DFT results

When full-Heusler SnNi2Ti (at a pressure of 4 GPa) is calculated with GGA-PBEsol, the bulk modulus K is 193 GPa.

We ran GGA-PBEsol on alpha-boron suboxide (-2% (0001) biaxial strain) and found that its mean atomic volume is 7 Å^3/atom. When unstrained B6O (R-3m) is measured, the volume is 7.34 Å³/atom (diffraction).